First-principles data

In experiments on Rh2O3 (III, Pbca), the band gap is 1.2 eV.
Task: estimate the B3LYP result for Rh2O3 (R-3c) (geometry optimized with r2SCAN).
Answer: calculated minimum direct band gap 2.99 eV

As measured, RbCuZrSe3 (Cmcm) has a band gap of 0.95 eV (diffuse reflectance).
Q: What does DD-r2SCANH with spin-orbit coupling give for RbCuZrSe3 (Cmcm) (based on the r²SCAN-rVV10 crystal structure)?
A: The calculated minimum direct band gap is 1.06 eV.

Experiment gives CuSCN (rhombohedral beta-CuSCN, R3m) a smallest direct gap of 3.84 eV (film, UV-vis absorption).
Q: What does PBE give for orthorhombic alpha-CuSCN?
A: The calculated minimum direct band gap is 2.31 eV.

In experiments on KNiF3 (Pm-3m), the band gap is 6.2 eV (cubic perovskite, approximate value).
Task: estimate the HSE06+D3 result for perovskite KNiF3 (Pm-3m).
Answer: calculated minimum direct band gap 6.23 eV

Q: What does PBE+D3 give for cubic Cs2AgBiCl6?
A: The calculated minimum direct band gap is 2.76 eV.

As measured, CaTa4O11 (P6322) has a band gap of 4.4 eV (powder).
Task: estimate the QSGW with the vertex result for calciotantite (CaTa4O11) (geometry optimized with r2SCAN).
Answer: calculated minimum direct band gap 6.53 eV

Task: estimate the PBE+D3 result for Bi2I4O13 (P2_12_12_1).
Answer: calculated minimum direct band gap 2.94 eV

Experiment gives AgAlSe2 (I-42d) a band gap of 2.55 eV (chalcopyrite).
Q: What does r2SCANh give for chalcopyrite AgAlSe2?
A: The calculated minimum direct band gap is 2.41 eV.